According to r²SCAN, monoclinic ordered Si₀.₅Sn₀.₅ (space group Cm) (+1.5% uniaxial strain along [010], other dimensions held) has a mean nearest-neighbour (NN) spacing of 2.503 angstrom, a minimum first-shell distance around Sn of 2.607 angstrom and a longest Sn–neighbour distance in the first coordination sphere of 2.830 angstrom.
According to bond-order (force field), Cd2SeTe (space group P3m1) has a volume per atom of 30.7 A^3/atom.
At the r²SCAN level, monoclinic ordered In₀.₇₅Ga₀.₂₅N (space group Pm) (+3.6% shear strain between [010] and [100]) shows a lowest optical phonon frequency at Γ (imaginary shown as negative) of 86.57 cm⁻¹.
At the PET-OMAD-S (machine-learned potential) level, rhombohedral ordered CoGe₀.₂₅Si₀.₇₅ (space group R3) (-2.25% biaxial strain in the (0001) plane, other dimensions held) shows a ΔE vs. the undeformed cell of 18.31 meV/atom and a direction-averaged in-plane stress σ_ip (positive for tension) of -12.73 GPa.
At the WC level, WMoSe4 (space group P-3m1) shows a theoretical VBM–CBM gap of 0.84 eV. Measurements on Mo0.5W0.5Se2 (monolayer, P63/mmc) find an optical gap of 1.63 eV (monolayer, 12 K, photoluminescence).
According to r²SCAN, GaAlO3 (space group R-3) (+1.5% biaxial strain in the (0001) plane) has a theoretical VBM–CBM gap of 4.16 eV. When GaAlO3 (alloy, R-3c) is measured, the band gap is 6.45 eV (film, XPS energy-loss onset).
According to LDA, hexagonal ZrN (space group P6₃/mmc) has a mean density of states in a window of roughly ±0.2 eV centred on E_F of 0.253 states/eV per atom.
At the rVV10 level, tetragonal Ca₂TiSnO₆ (space group P4mm) shows a directional harmonic mean hole mass ⟨1/m_h*⟩⁻¹ of 1.457 m_e.